xenotime yttrium phosphate / SCAN / calculated largest energy gap near the Fermi level: 6.568 eV / calculated energy of the lowest unoccupied state relative to the highest occupied state: 6.568 eV [experiment: optical gap 8.55 eV (powder, 7 K, exciton peak in VUV luminescence excitation spectrum)]
β-cobalt / SevenNet-0 (machine-learned potential) / mean atomic volume: 10.9 Å^3/atom [experiment: volume 11.17 Å³/atom (diffraction)]
Mo3ReS5Te3 [Cm], freestanding sheet, 1-layer slab / DFT (PBEsol) / density of states within about 0.2 eV of the Fermi energy: 0.449 states/eV per atom
As4S3Se3 [Cm], sheet, 2 layers / HSE06@PBE / calculated energy band gap: 1.39 eV [experiment: bulk As4S3Se3 (amorphous): optical gap 2.0 eV]
(10-10) L11 NiCu surface, d_slab = 5.8 Å / DFT (PBE) / E_surf: 1.90 J m-2
infinite-layer CaCuO2, substitutional sodium on the calcium site (Na(Ca)), 1-in-8 replacement / LAK / density of states within about 0.4 eV of the Fermi energy: 0.189 states/eV per atom
Pt-Cu compound PtCu4 [R-3m], (10-11) surface plane, d_slab = 6.7 Å / PET-OMat-S (machine-learned potential) / E_surf: 1.66 J m-2
Li6AsPO8 [Pm] / DFT (PBE) / conduction-band effective mass: 0.78 m₀
platinum nickel silicide Pt3NiSi4 [P2_1/m], (010) surface plane, d_slab = 7.1 Å / r2SCAN+rVV10 / density of states within about 0.2 eV of the Fermi energy: 0.335 states/eV per atom
(11-20) germanium carbide surface [R-3m], d_slab = 6.5 Å / r2SCAN meta-GGA / E_surf: 1.62 J m-2
GeSi13 [R3m], neutral silicon monovacancy (V(Si)) (site 9 of 13), 42-atom supercell, Si-rich conditions / DFT (PBE) / formation energy: 3.47 eV
Pd-Ni compound PdNi2 [P-3m1] / EAM (force field) / elastic modulus C44: 47.06 GPa / Voigt-Reuss-Hill Poisson ratio ν_VRH: 0.336 / v_L (polycrystal): 4.662 km s⁻¹ / transverse sound velocity v_t of the polycrystalline aggregate: 2.320 km s⁻¹ / Debye temperature from elastic constants: 334.1 K